DFT results

Compound & Space group & Case & Theory & Cell volume per atom [Å³ per atom] & lab value \\
\hline
ZrGeP & P4/nmm, No. 129 & - & DFT-r2SCAN & 18.0 & - \\
Cs$_{2}$NaSb & F$\bar{4}$3m, No. 216 & - & DFT-r2SCAN & 41.1 & - \\
Ag$_{2}$BrCl & R$\bar{3}$m, No. 166 & - & DFT-HSE06 & 23.4 & - \\
Sr$_{2}$Fe$_{5}$O$_{10}$ & P1, No. 1 & - & DFT-r2SCAN & 11.4 & - \\
CsVTeO$_{6}$ & Ima2, No. 46 & - & r²SCAN+U & 14.3 & - \\
MnFeCo & Pnma, No. 62 & - & DFT-PBE & 11.6 & - \\
ZrTi$_{4}$N$_{4}$ & I4/m, No. 87 & - & DFT-r2SCAN & 11.1 & - \\
RhNbO4 & C2/m & - & DFT-r2SCAN & 11.2 & - \\
PH$_{2}$Cl$_{3}$ & R$\bar{3}$, No. 148 & - & r²SCAN+D3 & 20.2 & - \\
Heusler Au$_{2}$MnAl & - & - & DFT-r2SCAN & 16.1 & - \\
NaCu4S4 & P-3m1 & - & r²SCAN+rVV10 & 17.1 & - \\
U$_{2}$Ru$_{2}$Sn & P4/mbm, No. 127 & - & DFT-PBEsol & 19.2 & - \\
Ge$_{3}$TeSe$_{2}$ & R3m, No. 160 & - & r²SCAN+D4 & 25.6 & - \\
Cs2HfF6 & P-3m1 & - & DFT-PBE & 21.1 & volume 19.65 Å³/atom (diffraction) \\
NiPtAl & P$\bar{3}$m1, No. 164 & - & DFT-PBE & 13.5 & - \\
Ti6AlGeH2 & Fm-3m & - & DFT-r2SCAN & 13.2 & - \\
Pd$_{2}$Au$_{7}$P & Cmmm, No. 65 & ISPIN = 1 & DFT-r2SCAN & 17.0 & - \\
Sr$_{2}$CoO$_{2}$Cl$_{2}$ & I4/mmm, No. 139 & - & r²SCAN+U & 17.9 & - \\
Ta$_{2}$BSe$_{2}$ & P$\bar{3}$m1, No. 164 & - & HSE06+D3 & 16.7 & - \\
Rb$_{2}$TcBr$_{6}$ & Fm$\bar{3}$m, No. 225 & - & r²SCAN+rVV10 & 31.3 & - \\
PbCdOCl$_{2}$ & C2/m, No. 12 & - & DFT-r2SCAN & 22.3 & - \\
Nb$_{5}$Ir$_{13}$Pd$_{2}$ & P4/mmm, No. 123 & - & DFT-r2SCAN & 14.9 & - \\
Ti$_{2}$PtBi$_{2}$ & P$\bar{3}$m1, No. 164 & ISPIN = 1 & r²SCAN+D4 & 22.9 & - \\
BiIrS$_{3}$ & R$\bar{3}$, No. 148 & - & rev-vdW-DF2 & 22.0 & - \\
AlTaO$_{4}$ & F$\bar{4}$3m, No. 216 & - & DFT-HSE06 & 23.5 & AlTaO4 (C2/m): volume 11.73 Å³/atom (diffraction) \\
Cd$_{3}$V$_{2}$O$_{8}$ & P$\bar{1}$, No. 2 & - & DFT-r2SCAN & 13.2 & - \\
BaTaNbO6 & P312 & - & DFT-PBE & 16.0 & - \\
Ag$_{2}$PdCl$_{5}$ & P$\bar{1}$, No. 2 & - & DFT-r2SCAN & 23.5 & - \\
TeClF5 & P-1 & - & r²SCAN+rVV10 & 16.8 & - \\
Hg$_{2}$SnSe$_{4}$ & I$\bar{4}$2m, No. 121 & - & r²SCAN+rVV10 & 28.9 & Hg2SnSe4 (I-4): volume 27.55 Å³/atom (diffraction) \\
Tl2IBr & Fm-3m & - & r²SCAN+rVV10 & 33.8 & - \\
Rb$_{4}$Tl$_{4}$ZnO$_{5}$ & I$\bar{4}$, No. 82 & - & r²SCAN+rVV10 & 24.8 & - \\